Computed values

Crystal, Space group, Case, Theory, Remark, Calculated E_gap [eV], expt.
purple plague (AuAl2), Fm-3m, -, optPBE-vdW, -, 0.00, "band gap 0 eV (a metal, no gap)"
Co2ScTi4Y, Pm, "m/n superlattice, m = 1, n = 1", GGA-PBEsol, -, 0.00, -
CdNb2Zr, P42/mmc, -, HSE06 hybrid DFT, -, 0.00, -
LuY, P-6m2, "m/n superlattice, m = 3, n = 3", r2SCAN meta-GGA, -, 0.00, -
GeP, -, "sheet, two layers, turned 180°, P over Ge", HSE06+D3, -, 1.39, -
Ca4NiCo3, Pmm2, -, PBEsol+DMFT, -, 0.00, -
CdPbSTe, R3m, -, HSE06 hybrid DFT, -, 1.08, -
AlCu2GaO4, P-6m2, "m/n superlattice, m = 2, n = 2", PBE0, -, 3.56, "CuAl0.5Ga0.5O2 (alloy, R-3m): band gap 2.84 eV (optical absorption)"
ScCoBC, Pmm2, 1 + 1 superlattice, TASK, -, 0.00, -
Hf2ZrGeN4O2, P4mm, 2 + 2 superlattice, HSE06 hybrid DFT, -, 0.80, -
MnVRh2, P4/mmm, 3 + 3 superlattice, HSE06 hybrid DFT, not the ground state, 0.00, -
AgAuMg4NiRh, R-3m, "m/n superlattice, m = 2, n = 2", GGA-PBEsol, -, 0.00, -